{"formula": "Ti3Ru2PtFe3Al3", "sg": "No. 44", "xc": "PET-OMat-S (machine-learned potential)", "cell volume per atom [Å³ per atom]": 13.4}
{"formula": "Li2ScO6Cl", "sg": "No. 148", "xc": "HSE", "cell volume per atom [Å³ per atom]": 9.0}
{"formula": "In7N2P5", "sg": "R3m", "xc": "r2SCAN+D4", "cell volume per atom [Å³ per atom]": 22.4}
{"formula": "RuP (ruthenium phosphide)", "sg": "No. 63", "xc": "PET-OMAD-S (machine-learned potential)", "cell volume per atom [Å³ per atom]": 14.9}
{"formula": "Ba-Ca-Au-Ag compound BaCaAu2Ag2", "sg": "No. 164", "case": "at 2 GPa", "xc": "DFT-LDA", "cell volume per atom [Å³ per atom]": 22.9}
{"formula": "beta-Ga2O3", "sg": "C2/m", "case": "+1.2% biaxial strain in the (100) plane", "expt.": "unstrained Ga2O3 (C2/m): volume 10.44 Å³/atom (273 K, diffraction)", "xc": "PET-OMat-S (machine-learned potential)", "cell volume per atom [Å³ per atom]": 11.1}
{"formula": "ordered Ta1.5Nb1.5C2", "sg": "No. 38", "xc": "r2SCAN+SOC", "cell volume per atom [Å³ per atom]": 12.1}
{"formula": "ordered Cd0.75Hg0.25Te", "sg": "No. 215", "xc": "Stillinger-Weber (force field)", "cell volume per atom [Å³ per atom]": 33.9}
{"formula": "In3GaAlP5 (indium gallium aluminum phosphide)", "sg": "No. 44", "xc": "r²SCAN", "cell volume per atom [Å³ per atom]": 23.5}
{"formula": "NaAgC2 (sodium silver carbide)", "sg": "No. 187", "xc": "DFT-LDA", "cell volume per atom [Å³ per atom]": 20.2}
{"formula": "Sc-Co-Zn compound ScCo4Zn", "sg": "No. 216", "case": "+1.5% uniaxial strain along [111]", "xc": "r2SCAN+rVV10", "cell volume per atom [Å³ per atom]": 12.8}
{"formula": "Ta-Zr-Ga compound TaZr3Ga2", "sg": "No. 42", "xc": "GGA-PBEsol", "cell volume per atom [Å³ per atom]": 18.8}
{"formula": "Nb-Pt compound Nb5Pt3", "sg": "No. 65", "xc": "GGA-PBEsol", "cell volume per atom [Å³ per atom]": 16.4}
{"formula": "TiZn2Si (titanium zinc silicide)", "sg": "No. 123", "case": "-1% biaxial strain in the (001) plane", "xc": "MACE-MPA-0 (machine-learned potential)", "cell volume per atom [Å³ per atom]": 14.2}
{"formula": "ordered In0.8Ga0.2As", "sg": "No. 44", "xc": "SG4", "cell volume per atom [Å³ per atom]": 26.9}
{"formula": "PdSnSb2 (palladium tin antimonide)", "sg": "No. 65", "xc": "optB88-vdW", "cell volume per atom [Å³ per atom]": 25.5}